Computed values

Cr$_4$MoCAs$_4$ (No. 156) / PET-OMat-S (machine-learned potential) / Voigt–Reuss–Hill shear modulus: 96.97 GPa / isotropic Young's modulus in the Voigt–Reuss–Hill (VRH) scheme: 243.2 GPa / elastic constant C$_{11}$: 247.8 GPa / elastic constant C$_{12}$: 79.92 GPa / elastic constant C$_{13}$: 140.9 GPa / elastic constant C$_{33}$: 296.5 GPa
Cu$_3$CoNi$_2$P$_3$ (No. 38), -0.5% equibiaxial strain in (010) / PBE / first-shell P bond distance (max.): 2.520 Å
Sn2SSe (Pmn21) / HSE06@PBE / computed band gap E$_g$: 0.98 eV
Ag$_6$InSn (No. 123), ε$_{biax}$ = +2% in the (100) plane, all other strains zero / PBE (remark: doubtful) / density of electronic states g(E) within roughly 0.2 eV on either side of the Fermi level: 0.289 states/eV per atom
Sm$_3$NiHg$_{10}$ (No. 47) / PBE / average volume per atom: 24.2 Å^3/atom
NaLiSc$_2$Hf$_4$O$_{12}$ (No. 6) / r2SCAN / computed minimum vertical band gap: 4.625 eV
YRe$_2$SiC (No. 63), uniaxial strain ε = -1.5% along [100] / PBE / density of electronic states g(E) within roughly 0.2 eV on either side of the Fermi level: 0.454 states/eV per atom
MgIn2HfO6 (P-3m1), +0.75% uniaxial strain along [11-20] / r2SCAN / ε(0): 19.1
wurtzite MgS (P63mc) / PBEsol / mass per unit volume: 2.079 g/cc / ⟨d$_{NN}$⟩: 2.444 Å / unit-cell edge length a: 4.025 Å / unit-cell edge length c: 6.417 Å / mean distance between the magnesium site and the 4 closest atoms: 2.446 Å; vs measured: MgS (NaCl type, Fm-3m): density 2.66 g/cm³
InAlO$_3$ (No. 146) / WC / computed band gap E$_g$: 2.59 eV
CoPtSi2 (P21), -2% biaxial strain in the (001) plane / PBE / density of electronic states g(E) within roughly 0.2 eV on either side of the Fermi level: 0.392 states/eV per atom / energy difference ΔE with respect to the unstrained lattice: 3.885 meV atom⁻¹ / mean in-plane stress σ$_∥$ (positive = tensile): -2.491 GPa
InGa$_3$N$_4$ (No. 8), ε$_{biax}$ = +3% in the (100) plane, all other strains zero / GFN1-xTB (tight binding) / energy difference ΔE with respect to the unstrained lattice: 15.81 meV atom⁻¹ / mean in-plane stress σ$_∥$ (positive = tensile): 5.676 GPa
chromium mononitride (CrN) (No. 225), same cell size and shape as NbN / PBE / density of electronic states g(E) within roughly 0.2 eV on either side of the Fermi level: 0.539 states/eV per atom / DOS spin polarization near E$_F$: 79.73 % / maximum local spin moment: 3.090 μB; vs measured: unstrained CrN (Fm-3m): ordered moment 2.4 μB (for Cr, in the orthorhombic phase below the Néel point, by neutron diffraction)
MgZn$_3$S$_3$Se (No. 6) / PBE / orientationally averaged effective hole mass (harmonic average): 0.409 m0
LaLu$_2$AlO$_6$ (No. 31) / HSE06 / computed minimum vertical band gap: 5.206 eV
gold dioxide (AuO$_2$) (No. 227) / SevenNet-0 (machine-learned potential) (remark: doubtful: it includes the strain energy of another functional's geometry) / E$_f$: 0.22 eV per atom